First-principles data

TiVMoC2 [R3m, rhombohedral] by PET-OMat-S (machine-learned potential) (remark: without LO-TO splitting) → highest Γ-point phonon frequency 671 cm⁻¹
akimotoite (MgSiO3) [R-3], at 12 GPa by GGA-PBEsol (remark: without LO-TO splitting) → highest Γ-point phonon frequency 829 cm⁻¹; vs experiment: MgSiO3 (R-3) at ambient pressure: highest zone-centre phonon = 802 cm⁻¹ (powder, 293 K, Raman spectroscopy)